[Stillinger-Weber (force field)] rhombohedral Se2 Te3 Zn5 (R3m, No. 160), +2% biaxial strain in the (10-10) plane: volume = 27 Å³ per atom
[HSE06@PBE] HfO2 (Pca21), +2.4% biaxial strain in the (010) plane, other dimensions held: theoretical band gap = 6.3 eV [expt.: unstrained HfO2 (amorphous): band gap = 5.7 eV (electron energy loss spectroscopy)]
[r2SCAN] orthorhombic Al1 In1 N4 Sc2 (Pmmm, No. 47): mean electron mass = 0.33 electron masses
[r2SCAN] Ni3AgN (Pm-3m): density of states within about 0.4 eV of the Fermi level = 0.841 states/eV per atom
[PBEsol] V2CrTa3C6 (C2/m), +0.8% biaxial strain in the (100) plane: lattice constant a = 9.881 Å, lattice constant b = 3.086 Å, lattice constant c = 8.639 Å, density = 10.67 g/cm³, mean distance to the nearest neighbour = 2.126 Å, shortest distance from Cr to its first shell of neighbours = 2.100 Å
[PBEsol] cubic Ge3 Si5 (P-43m, No. 215): volume = 21 Å³ per atom
[PBEsol] t-zirconia, +3% uniaxial strain along [110], other dimensions held: mean electron mass = 0.74 electron masses
[HSE06] monoclinic Ge1 O7 Sc2 Si1 (Cm, No. 8), -1.6% biaxial strain in the (001) plane: theoretical smallest direct gap = 6.784 eV
[PBE] monoclinic Pb4 S1 Se1 Te2 (P2/m, No. 10): volume = 32 Å³ per atom
[PBE] orthorhombic Ge3 Si4 Sn3 (Imm2, No. 44): lattice constant a = 4.140 Å, lattice constant b = 4.178 Å, lattice constant c = 29.73 Å, density = 4.433 g/cm³, mean distance to the nearest neighbour = 2.510 Å, shortest distance from Sn to its first shell of neighbours = 2.594 Å
[MACE-MPA-0 (machine-learned potential)] tetragonal Ca1 Cu2 Se4 Sn1 (I-4, No. 82): lowest optical phonon at the zone centre (negative if imaginary) = 49.07 cm⁻¹
[PBE] K2WCl6 (Fm-3m), -1% biaxial strain in the (001) plane: volume = 27 Å³ per atom
[RPBE] orthorhombic Hf1 Se8 Ti2 Zr1 (C222, No. 21) (remark: doubtful: it includes the strain energy of another functional's geometry): energy of formation = -1.0 eV per atom
[PBE+D3(BJ)] orthorhombic Sn1 Te5 (Cmcm, No. 63): energy of formation = 0.1 eV per atom
[r2SCAN] Ag3Se2 (P-421m), on the lattice of Cu3Se2: density of states within about 0.2 eV of the Fermi level = 0.623 states/eV per atom
[r2SCAN] AuAlO3 (C2/c) (remark: doubtful: it includes the strain energy of another functional's geometry): energy of formation = -1.5 eV per atom
[LDA] 1T-platinum diselenide (P-3m1, No. 164): volume = 19 Å³ per atom [expt.: volume = 20.18 Å³/atom (diffraction)]
[rVV10] Sb2 Se2 Sn1 Te2, nanosheet: lattice constant a = 4.249 Å, mean distance to the nearest neighbour = 2.975 Å, height between the outermost atoms = 11.28 Å
[PBEsol] cubic Li2 Na1 Pb1 (Fm-3m, No. 225): density = 4.840 g/cm³, mean distance to the nearest neighbour = 3.007 Å, lattice constant a = 6.945 Å, mean distance from the Na site to its 8 nearest neighbours = 3.007 Å
[PBEsol] rhombohedral Cu1 F6 Sn1 (R-3, No. 148), -2% uniaxial strain along [0001]: density of states within about 0.2 eV of the Fermi level = 0.504 states/eV per atom, spin polarisation near the Fermi level = -100 %, largest spin moment on one atom = 0.769 μB, energy relative to the unstrained cell = 0.505 meV/atom, uniaxial stress, positive in tension = -1.013 GPa
[LDA+U] Sr3VMnO8 (R3m), +3% biaxial strain in the (0001) plane: mean electron mass = 1.73 electron masses
[PBE] anti-CdCl2-type cesium oxide, at 1.5 GPa: theoretical band gap = 1.4 eV [expt.: Cs2O (R-3m) at ambient pressure: band gap = 2.0 eV]
[PBE] tetragonal O9 Se1 W2 (P4/mmm, No. 123), at 3 GPa: volume = 13 Å³ per atom
[vdW-DF-cx] cubic Pb3 Y1 (Pm-3m, No. 221) (remark: doubtful): density of states within about 0.2 eV of the Fermi level = 0.544 states/eV per atom, mean Fermi velocity = 6.025 10⁵ m/s
[PBE] monoclinic Hf1 O8 Ti3 (Cm, No. 8), -2.25% biaxial strain in the (001) plane, other dimensions held: mean distance to the nearest neighbour = 1.847 Å, shortest distance from Ti to its first shell of neighbours = 1.744 Å, longest distance from Ti to its first shell of neighbours = 1.962 Å
[SevenNet-l3i5 (machine-learned potential)] TaNiGa2 (I4/mmm): volume = 15 Å³ per atom
[AM05] orthorhombic Hf1 N3 Ti1 Zr1 (Imm2, No. 44), +1.5% uniaxial strain along [100]: theoretical band gap = 0.0 eV
[PBEsol] LiPbH3 (Pm-3m): energy of formation = 0.1 eV per atom
[HSE06@PBE] rhombohedral Ba2 O1 Te1 (R-3m, No. 166), +0.75% biaxial strain in the (11-20) plane: theoretical smallest direct gap = 2.273 eV [expt.: unstrained Ba2 O1 Te1 (P4/nmm): band gap = 2.93 eV (single crystal, optical absorption edge)]
[vdW-DF-C09] hexagonal Rh1 W1 (P-6m2, No. 187) (remark: without LO-TO splitting): top optical phonon = 189 cm⁻¹
[PBEsol] wurtzite gallium nitride (P6_3mc, No. 186), +2% uniaxial strain along [0001]: lowest optical phonon at the zone centre (negative if imaginary) = 137.0 cm⁻¹, mean electronic relative permittivity = 5.946, long-wavelength refractive index (mean over directions) = 2.438 [expt.: unstrained GaN (P63mc): refractive index = 2.33; unstrained GaN (wurtzite, P63mc): electronic permittivity = 5.35 (high-frequency)]
[PBE] NiV2S4 (C2/m), +3.38% shear strain between [100] and [010]: mean distance to the nearest neighbour = 2.314 Å, shortest distance from V to its first shell of neighbours = 2.300 Å, longest distance from V to its first shell of neighbours = 2.861 Å